Computed values

Formula & Space group & System & Theory & Calculated band gap [eV] & measured \\
\hline
monoclinic zirconia(100) surface & - & slab thickness = 15.2 Å & PBE0@PBE & 6.1 & bulk ZrO2 (P21/c): band gap 5.5 eV \\
barium strontium zirconium oxide (BaSrZrO4) & Cmcm, orthorhombic & - & HSE06@PBE & 5.1 & - \\
sodium lead oxide (Na6PbO5) & I4mm, tetragonal & - & HSE & 2.5 & - \\
sodium zinc sulfide (Na6ZnS4) & P6_3mc, hexagonal & - & HSE06@PBE & 3.2 & band gap 3.47 eV (diffuse reflectance) \\